DFT results

## hexagonal CeIr3B2 [P6/mmm, No. 191]
r²SCAN results
theoretical density: 15.04 g/cm3
ΔE vs. competing phases: 5 meV per atom
atomisation energy per atom: 7.04 eV atom⁻¹
electronic DOS g(E_F): 0.37 per eV per atom

## hexagonal ScRhB [P-62m, No. 189]
PBE results
formation enthalpy: -0.78 eV atom⁻¹

## paraelectric BaAl2O4
HSE06 results
net spin moment: 0.00 μB/atom

## rhombohedral CoMnO2 [R-3m, No. 166]
r2SCAN+U results
max. atomic moment: 4.22 μB
volume magnetization μ_0M: 0.00 T
ferromagnetic stabilization energy relative to the lowest competing magnetic order: -65 meV per magnetic atom

## tetragonal Cs2NiPdCl6 [P4/mmm, No. 123]
r2SCAN+U+rVV10 results
formation enthalpy: -1.45 eV atom⁻¹

## SiONH [Pna21]
r²SCAN results
formation enthalpy: -1.61 eV atom⁻¹

## Ag2FeO3 [C2/m]
r2SCAN+U results
theoretical minimum direct band gap: 0.43 eV

## tetragonal Ba2C2S [P4/nmm, No. 129], start: HSE06
GW (G₀W₀@HSE06) results
theoretical electronic band gap: 3.83 eV

## tetragonal TlSr2MnO5 [P4/mmm, No. 123]
r2SCAN+U results
max. atomic moment: 3.13 μB
volume magnetization μ_0M: 0.00 T
ferromagnetic stabilization energy relative to the lowest competing magnetic order: -95 meV per magnetic atom

## KZnAs [P63/mmc]
PBE results
volume per atom: 27.3 Å3/atom
expt.: volume 26.43 Å³/atom (diffraction)

## Ba4Cd3O4S3 [P63mc]
r2SCAN0 results
r²SCAN0 energy gap E_g: 4.02 eV

## orthorhombic NaRuO3 [Pnma, No. 62]
r²SCAN results
weak ferromagnetic magnetization μ_0M: 1.1 mT